Computed values

- BiBr₃ (P6₃22): r2SCAN+D3(BJ) average volume per atom 33.6 Å^3/atom [observed: BiBr3 (C2/m): volume 36.37 Å³/atom (diffraction)]